## HgZn3O4 (Pmn21), (010) surface
r²SCAN results
E_surf: 0.80 J m⁻²

## La17GdCu6O36 (C2/m, No. 12), (001)-oriented surface
r2SCAN+U results
E_surf: 1.11 J m⁻²

## Mg8Mo16O31N (Cm, No. 8)
r2SCAN+U results
net magnetic moment μ: 0.09 μ_B/atom

## InGaO3 (Pnma)
r²SCAN results
atomic volume: 12.3 A^3/atom
measured: InGaO3 (P63/mmc): volume 11.42 Å³/atom (diffraction)

## Co3CdN (Pm-3m, No. 221), (111)-oriented surface
r²SCAN results
E_surf: 1.54 J m⁻²

## ordered Hf0.5Zr0.5Ni (Amm2, No. 38)
r²SCAN results
compression modulus: 155 GPa

## 4H-elemental silicon
r²SCAN results
atomic volume: 20.2 A^3/atom
measured: Si (Fd-3m): volume 20.02 Å³/atom (diffraction)

## AlTi3O8 (P-1, No. 2)
r2SCAN+U results
ΔH_f: -3.07 eV per atom

## YPtAu2 (Pmmn, No. 59), (021)-oriented surface
r²SCAN results
E_surf: 1.17 J m⁻²

## RbAuSe3 (C2/c, No. 15), (010)-oriented surface
the study of adsorption in HSE06 (starting from r2SCAN+rVV10's structures) results
adsorption energy E_ads of H at the HSE06 level: 0.68 eV

## KLiAgAsSe2S2 (C2, No. 5)
r2SCAN with spin-orbit coupling results
r²SCAN spin-splitting energy ΔE at the CBM: 0.000 meV
r²SCAN linear spin-splitting constant α_CBM: 0.10 eV Å
Rashba character of the spin texture around the conduction band minimum in r²SCAN: 55 %
uniaxial spin fraction at the CB edge (r2SCAN): 99 %
overall proportion of CBM spin polarization along one axis from r2SCAN: 99 %
valley splitting energy at the top of the valence band with the r2SCAN meta-GGA: 0.000 meV

## V4Mn3Fe (Im-3m, No. 229), (321)-oriented surface
r²SCAN results
E_surf: 2.51 J m⁻²

## ordered CaSe0.5S0.5 (R-3m, No. 166)
r2SCAN+rVV10 results
ΔH_f: -2.37 eV per atom

## MgNb7V7AsO32 (P1, No. 1)
r2SCAN+U results
compression modulus: 219 GPa

## Rb4SeS5 (Pmc21)
HSE06 results
computed band gap E_g: 2.23 eV

## Sr8NiFe6RhO24 (Pm-3m, No. 221)
r²SCAN results
computed band gap E_g: 0.00 eV

## VCoAs (F-43m, No. 216), elements: metals
r²SCAN results
remark: another defect is cheaper
formation energy E_f of the most favorable swap defect between two different elements: 1.19 eV

## VSi2O6 (P-1, No. 2)
r2SCAN+U results
remark: the magnetic order is undecided
highest magnetic moment on any atom: 0.77 μ_B
μ_0M: 0.11 T
ferromagnetic stabilization energy relative to the lowest competing magnetic order: 0.0 meV per magnetic atom

## cubic perovskite strontium metagermanate
r²SCAN results
atomic volume: 11.0 A^3/atom
measured: SrGeO3 (C2/c): volume 15.91 Å³/atom (293 K, diffraction)

## TlFeO3 (Pnma, No. 62), element: O
r2SCAN+U results
O vacancy formation energy E_vac at the surface: 0.80 eV

## NaNb3N4 (P-3m1, No. 164), (01-12)-oriented surface
r²SCAN results
electron work function: 3.74 eV

## PdSc4Ge3O14 (R-3m, No. 166), Va(O)^{0} defect
r²SCAN results
net magnetic moment of the vacancy supercell relative to the pristine supercell: 0.00 μ_B

## Ag2SiSe3 (Cmc2_1, No. 36), H(i) defect
the study of a defect (r2SCAN+rVV10, against HSE06's band edges) results
defect formation energy (DFE) with E_F at the center of the band gap, under defect-favoring growth conditions: 1.40 eV
formation energy of interstitial H⁺ with the Fermi level at the valence band maximum: 0.70 eV

## Zr2O(AsO4)2 (Cmce, No. 64)
r²SCAN results
mass density: 4.22 g cm⁻³
ΔE vs. competing phases: 8 meV per atom
cohesive energy: 5.70 eV per atom